DFT results

In the lab, AlSb (F-43m) shows a volume of 28.86 Å³/atom (diffraction).
Task: estimate the PBE+D4 result for aluminum antimonide (AlSb) in #194.
Answer: volume 22.9 A^3/atom

Q: What does PET-OMat-S (machine-learned potential) give for BaRu₂Sb₂S in #123?
A: The volume is 23.4 A^3/atom.

Task: estimate the LDA result for bismuth antimonide (BiSb) in #160 ([0001] axis strained uniaxially by +3%).
Answer: volume 31.8 A^3/atom

Task: estimate the PBE result for ordered YSc₀.₅In₀.₅N₂ in #119.
Answer: volume 13.7 A^3/atom

Experimentally, ZrN (Fm-3m) has a volume of 11.99 Å³/atom (diffraction).
Task: estimate the BLYP result for B1 zirconium nitride.
Answer: volume 12.6 A^3/atom

When As (R-3m) is measured, the volume is 21.52 Å³/atom (299 K, diffraction).
Q: What does PBE+D3(BJ) give for gray As in R-3m?
A: The volume is 20.9 A^3/atom.

Q: What does PBE+D3(BJ) give for ZrSnS₂Se₂ in #156 ([11̄00] axis strained uniaxially by +1%)?
A: The volume is 23.7 A^3/atom.

Q: What does CHGNet 0.3.0 (machine-learned potential) give for Sn₃SSe₂ in #164?
A: The volume is 26.8 A^3/atom.